First-principles data

At the revPBE level, ZnSe shows a ΔHf of -0.68 eV/atom. Experimentally, it has a formation enthalpy of -159.1 kJ/mol (298 K).
At the PBE level, TaVCN (P3m1, #156) (remark: doubtful: it includes the strain energy of another functional's geometry) shows a ΔHf of -0.59 eV/atom.
According to revPBE, Ga₅AlP₃Sb₃ (R3, #146) (remark: doubtful: it includes the strain energy of another functional's geometry) has a ΔHf of -0.20 eV/atom.
At the PBEsol level, WP (P-6m2) shows a ΔHf of -0.48 eV/atom.
At the PBEsol level, NaBaF₃ (Pm3̄m, #221) shows a ΔHf of -3.27 eV/atom.
At the PBEsol level, Nb₂ZrTiO₈ (Pmm2, #25) shows a ΔHf of -2.88 eV/atom.
According to RPBE, MoCoNiSi₆ (I4mm, #107) (remark: doubtful: it includes the strain energy of another functional's geometry) has a ΔHf of -0.21 eV/atom.
According to PBE, SnGe2 (Pnnm) has a ΔHf of 0.28 eV/atom.
At the PW91 level, Ba₂TiNbO₆ (P4/mmm, #123) (remark: doubtful: it includes the strain energy of another functional's geometry) shows a ΔHf of -3.11 eV/atom.
According to LDA, Sr2NiMoO6 (Fm-3m) (remark: doubtful: it includes the strain energy of another functional's geometry) has a ΔHf of -2.60 eV/atom. Experimentally, Sr2NiMoO6 (I4/m) has a formation enthalpy of -2418 kJ/mol, or -2.506 eV/atom (powder, 298.15 K, drop solution calorimetry).
At the PET-MAD-S 1.6 (machine-learned potential) level, Cu₂CdSiSe₄ (I4̄, #82) shows a ΔHf of -0.46 eV/atom.
At the PBEsol level, Cd₃ZnS₂Se₂ (P3m1, #156) shows a ΔHf of -0.58 eV/atom.